Relaxed structures from a DFT study of InP (F-43m) with B on 1.56% of the In sites (3.1×10²⁰ cm⁻³); periodic array of neutral dopants, at the undoped r2SCAN+rVV10 lattice

They can include metastable forms, forms that only their symmetry keeps from distorting, and reference structures, such as a clean host or a free molecule. Many lattices were held, and may come from another functional.

A doped cell (1 B, 63 In and 64 P atoms), relaxed in r2SCAN on the undoped crystal's lattice:
128
Lattice="0 11.7714 11.7714 11.7714 0 11.7714 11.7714 11.7714 0" pbc="T T T"
B 0 0 0
In 5.886 5.886 0.01
P 1.21 1.21 1.21
P 10.561 10.561 1.21
P 4.367 4.367 1.449
P 7.404 7.404 1.449
In 5.869 2.942 2.942
In 2.942 5.869 2.942
In 8.83 5.902 2.942
In 5.902 8.83 2.942
P 4.367 1.449 4.367
P 1.449 4.367 4.367
P 7.359 4.413 4.413
P 4.413 7.359 4.413
P 10.323 7.404 4.367
P 7.404 10.323 4.367
P 13.238 10.305 4.412
P 10.305 13.238 4.412
In 5.886 0.01 5.886
In 2.942 2.942 5.869
In 8.83 2.942 5.902
In 0.01 5.886 5.886
In 5.886 5.886 5.886
In 11.761 5.886 5.886
In 2.942 8.83 5.902
In 8.83 8.83 5.869
In 14.712 8.831 5.882
In 5.886 11.761 5.886
In 11.771 11.771 5.89
In 8.831 14.712 5.882
P 7.404 1.449 7.404
P 4.413 4.413 7.359
P 10.323 4.367 7.404
P 1.449 7.404 7.404
P 7.359 7.359 7.359
P 13.24 7.356 7.356
P 4.367 10.323 7.404
P 10.297 10.297 7.355
P 16.187 10.303 7.356
P 7.356 13.24 7.356
P 13.246 13.246 7.355
P 10.303 16.187 7.356
In 5.902 2.942 8.83
In 2.942 5.902 8.83
In 8.83 5.869 8.83
In 14.712 5.882 8.831
In 5.869 8.83 8.83
In 11.769 8.829 8.829
In 17.661 8.831 8.831
In 8.829 11.769 8.829
In 14.714 11.774 8.829
In 5.882 14.712 8.831
In 11.774 14.714 8.829
In 8.831 17.661 8.831
P 7.404 4.367 10.323
P 13.238 4.412 10.305
P 4.367 7.404 10.323
P 10.297 7.355 10.297
P 16.187 7.356 10.303
P 7.355 10.297 10.297
P 13.243 10.3 10.3
P 19.131 10.305 10.305
P 4.412 13.238 10.305
P 10.3 13.243 10.3
P 16.188 13.246 10.297
P 7.356 16.187 10.303
P 13.246 16.188 10.297
P 10.305 19.131 10.305
P 10.561 1.21 10.561
P 1.21 10.561 10.561
In 5.886 5.886 11.761
In 11.771 5.89 11.771
In 8.829 8.829 11.769
In 14.714 8.829 11.774
In 5.89 11.771 11.771
In 11.771 11.771 11.771
In 17.653 11.771 11.771
In 20.693 14.621 11.778
In 8.829 14.714 11.774
In 14.714 14.714 11.769
In 11.771 17.653 11.771
In 14.621 20.693 11.778
P 10.305 4.412 13.238
P 7.356 7.356 13.24
P 13.246 7.355 13.246
P 4.412 10.305 13.238
P 10.3 10.3 13.243
P 16.188 10.297 13.246
P 7.355 13.246 13.246
P 13.243 13.243 13.243
P 19.131 13.238 13.238
P 10.297 16.188 13.246
P 16.187 16.187 13.24
P 13.238 19.131 13.238
In 20.693 11.778 14.621
In 23.536 14.621 14.621
In 11.778 20.693 14.621
In 14.621 23.536 14.621
In 8.831 5.882 14.712
In 5.882 8.831 14.712
In 11.774 8.829 14.714
In 8.829 11.774 14.714
In 14.714 11.769 14.714
In 11.769 14.714 14.714
In 17.661 14.712 14.712
In 14.712 17.661 14.712
P 10.303 7.356 16.187
P 7.356 10.303 16.187
P 13.246 10.297 16.188
P 10.297 13.246 16.188
P 16.187 13.24 16.187
P 13.24 16.187 16.187
P 19.129 16.185 16.185
P 16.185 19.129 16.185
In 8.831 8.831 17.661
In 11.771 11.771 17.653
In 14.712 14.712 17.661
In 17.657 17.657 17.657
P 10.305 10.305 19.131
P 13.238 13.238 19.131
P 16.185 16.185 19.129
P 19.129 19.129 19.129
In 14.621 11.778 20.693
In 11.778 14.621 20.693
In 23.536 20.693 20.693
In 20.693 23.536 20.693
In 14.621 14.621 23.536
In 20.693 20.693 23.536
